Within HSEsol, CuInSSe (space group Pmm2) (-2.25% uniaxial strain along [100], other dimensions held) is found to have a theoretical energy band gap of 0.89 eV. Experiment gives unstrained CuInSSe (alloy, I-42d) a band gap of 1.2 eV.
K5Sr2Bi3 (space group I4/mmm) was studied in LDA (remark: doubtful: the gap is so narrow that the bands may be crossed or inverted), where its theoretical energy band gap equals 0.10 eV.
PbCdSSe (space group P3m1) was studied in PBEsol, where its ΔHf equals -0.48 eV per atom.
Within PET-OMat-S (machine-learned potential), CrTaC2 (space group P4/mmm) is found to have a Hill-averaged shear modulus GH of 157.2 GPa, a VRH Young's modulus of 388.3 GPa, an elastic stiffness c11 of 445.1 GPa, an elastic stiffness c12 of 188.8 GPa, an elastic stiffness c13 of 96.04 GPa and an elastic stiffness c33 of 547.7 GPa.
Within PET-OMAD-S (machine-learned potential), AlSc4InN6 (space group C2/m) is found to have a Hill-averaged shear modulus GH of 130.9 GPa, a VRH Young's modulus of 324.2 GPa, a Voigt-Reuss-Hill Poisson ratio ν_VRH of 0.238, a longitudinal acoustic velocity (polycrystalline average) of 8.619 km/s, a transverse elastic wave velocity in the polycrystal of 5.051 km/s and a θD^el of 751.0 K.
Mg4CdZnO6 (space group P-3m1) (+2% uniaxial strain along [11-20]) was studied in PBEsol, where its average Poisson strain equals -0.471 %.
NbTiSiGe (space group Pmmm) was studied in PBE, where its unit cell dimension a equals 3.639 Å, its lattice parameter b equals 3.801 Å, its c equals 4.624 Å, its theoretical density equals 6.268 g/cm³ and its average nearest-neighbour interatomic distance equals 2.631 Å.
ScGe2SbTe5 (space group P3m1) (+1.5% biaxial strain in the (0001) plane) was studied in PBE, where its theoretical energy band gap equals 0.39 eV.
boron nitride (space group Fmm2) (+2.4% uniaxial strain along [100]) was studied in GFN1-xTB (tight binding), where its energy relative to the unstrained structure equals 12.28 meV/atom and its stress along the uniaxial loading direction (positive for tension) equals 17.45 GPa.
Within PBEsol, Ti2NbVN4 (space group R3m) (+1.5% biaxial strain in the (10-10) plane) is found to have a density of states N(E) averaged over approximately EF ± 0.2 eV of 0.517 states/eV per atom, an energy relative to the unstrained structure of 7.456 meV/atom and a mean biaxial stress (tension positive) of 8.375 GPa.
CoMnV2O7 (space group C2) was studied in rev-vdW-DF2, where its net magnetic moment μ equals 0.68 μ_B/atom.
ordered Si0.375Ge0.625 (space group Pmm2) (+0.75% biaxial strain in the (100) plane) was studied in r2SCAN (remark: without LO-TO splitting), where its highest-frequency Γ mode without LO–TO splitting equals 459 cm-1.
W3SnSe6Te2 (space group P-6m2) was studied in optB88-vdW, where its ΔHf equals -0.19 eV per atom.
Within PET-MAD-S 1.6 (machine-learned potential), ScPb2SbS6 (space group Fm-3m) is found to have a cell volume per atom of 23.9 A^3/atom.
Within PBE, Ga4AlN5 (space group R3m) is found to have a theoretical density of 5.409 g/cm³, an average nearest-neighbour interatomic distance of 1.947 Å, a unit cell dimension a of 3.196 Å, a c of 39.15 Å and a mean distance d_avg of the 4 nearest atoms from the N site of 1.957 Å.
CoPdNi (space group P3m1) (+3% biaxial strain in the (11-20) plane) was studied in PBEsol, where its density of states N(E) averaged over approximately EF ± 0.2 eV equals 1.263 states/eV per atom, its average vF equals 2.970 10⁵ m/s, its spin polarization P close to the Fermi level equals -70.82 %, its maximum spin magnetic moment on a single atom equals 1.846 μ_B, its energy relative to the unstrained structure equals 25.09 meV/atom and its mean biaxial stress (tension positive) equals 10.80 GPa.
Within vdW-DF-C09, FeCoF4 (space group Cmmm) (-0.8% uniaxial strain along [010]) (remark: without LO-TO splitting) is found to have a highest-frequency Γ mode without LO–TO splitting of 462 cm-1.
Within TPSS, CdHgSeTe (space group P3m1) (-2% biaxial strain in the (0001) plane) is found to have a cell volume per atom of 32.6 A^3/atom.
Within PBE, dinickel silicide (space group I4/mmm) (on the lattice of Pt2Si) is found to have a wavenumber of the lowest-lying optical phonon at the Brillouin zone centre (negative if imaginary) of 113.0 cm-1.
Within PBE, Sc2Ni3C6 (space group Cmmm) is found to have a cell volume per atom of 8.7 A^3/atom.
Within PET-MAD-S 1.6 (machine-learned potential), In4GaAlN6 (space group Cm) (-1.2% uniaxial strain along [100]) is found to have a cell volume per atom of 13.7 A^3/atom.
Al2GeSiO7 (space group Cm) was studied in rigid-ion Morse (force field), where its cell volume per atom equals 10.3 A^3/atom.
Within r2SCAN+rVV10, ordered NiGe0.25Si0.75 (space group R3) is found to have a density of states N(E) averaged over approximately EF ± 0.2 eV of 0.331 states/eV per atom.
ordered AlTe0.5Se0.5 (space group R3m) was studied in PBE+D3, where its cell volume per atom equals 28.4 A^3/atom.
ordered CuIn0.5Al0.5O2 (space group C2/m) (-1.6% uniaxial strain along [010]) was studied in LDA, where its energy relative to the unstrained structure equals 1.857 meV/atom and its stress along the uniaxial loading direction (positive for tension) equals -3.050 GPa.
Within r2SCAN+rVV10, ordered Cd0.5Hg0.5Se (space group P-4m2) (-4.5% biaxial strain in the (001) plane, other dimensions held) is found to have an energy relative to the unstrained structure of 47.07 meV/atom and a mean biaxial stress (tension positive) of -6.252 GPa.
Na2H2OSe (space group Pm) was studied in LDA, where its ΔHf equals -1.01 eV per atom.
Within rev-vdW-DF2, ordered W0.5Mo0.5PI (space group Pmc21) is found to have a cell volume per atom of 22.1 A^3/atom.
Within PET-OMat-S+D3(BJ) (machine-learned potential), zirconium silicon telluride (space group P4/nmm) is found to have a cell volume per atom of 20.3 A^3/atom. Measurements on it find a volume of 21.58 Å³/atom (diffraction).
RuFe3Si4 (space group R3) was studied in PBEsol, where its Hill-averaged shear modulus GH equals 133.7 GPa, its VRH Young's modulus equals 337.2 GPa, its elastic stiffness c11 equals 412.6 GPa, its elastic stiffness c12 equals 142.8 GPa, its elastic stiffness c13 equals 140.5 GPa and its elastic stiffness c33 equals 445.8 GPa.
Within LDA, ScCu2AlO4 (space group P-3m1) is found to have an elastic stiffness c44 of 27.48 GPa.
Within PBE, Mn2Al3Si2 (space group Pnma) is found to have a ΔHf of -0.18 eV per atom.